First-principles data

1. sodium uranate(V) (space group Pm$\bar{3}$m, cubic): PBEsol+SOC maximum atom-resolved spin moment 0.829 μB, magnitude of the largest atomic orbital magnetic moment 0.912 μB; vs experimental value: NaUO3 (Pnma): ordered moment 0.2 μB (for U, low-temperature neutron powder diffraction)
2. EuLiTeF (space group P4/nmm): DFT-PBEsol E$_f$ -2.2 eV per atom
3. AgCu$_2$GaS$_4$ (space group Pmn2$_1$, orthorhombic): DFT-PBEsol cell volume per atom 19 A^3/atom
4. TiSn$_3$S$_6$Se$_2$ (space group C2, monoclinic), external pressure of 0.5 GPa: DFT (LDA) cell volume per atom 22 A^3/atom
5. LiNbO3-type zinc metastannate (space group R3c, rhombohedral): DFT-PBEsol theoretical electronic band gap 1.2 eV; vs experimental value: band gap 3.4 eV
6. AsNO (space group Cc), on the lattice of PNO: MACE-MPA-0 (machine-learned potential) bulk modulus K 81 GPa
7. Ca4Mn3Zn (space group Pmm2), at 4.5 GPa: PBEsol+DMFT maximum long-time d-shell magnetic moment in the paramagnetic phase 3.638 μB, maximum equal-time d-shell moment 3.717 μB
8. Ni$_2$AuZn (space group P4/mmm, tetragonal), external pressure of 5 GPa: HISS (remark: doubtful: the cell isn't fully relaxed) total magnetic moment per atom 0.5 μ_B/atom
9. Ti2NbMoS8 (space group Pmm2): rev-vdW-DF2 density of states within about 0.4 eV of the Fermi energy 0.499 states/eV per atom
10. Cs$_2$BaGe$_2$Te$_4$ (space group C2/m, monoclinic): MACE-MPA-0+D3(BJ) (machine-learned potential) E$_f$ -0.8 eV per atom
11. Hg$_2$SnS$_2$Te (space group I4/mmm, tetragonal), external pressure of 4.5 GPa: LDA (VWN) density of states within about 0.2 eV of the Fermi energy 0.304 states/eV per atom
12. chalcopyrite CuInS2 (space group I-42d), at 6 GPa: DFT (LDA) theoretical minimum direct band gap 0.226 eV; vs experimental value: CuInS2 (chalcopyrite, I-42d) at ambient pressure: band gap 1.5 eV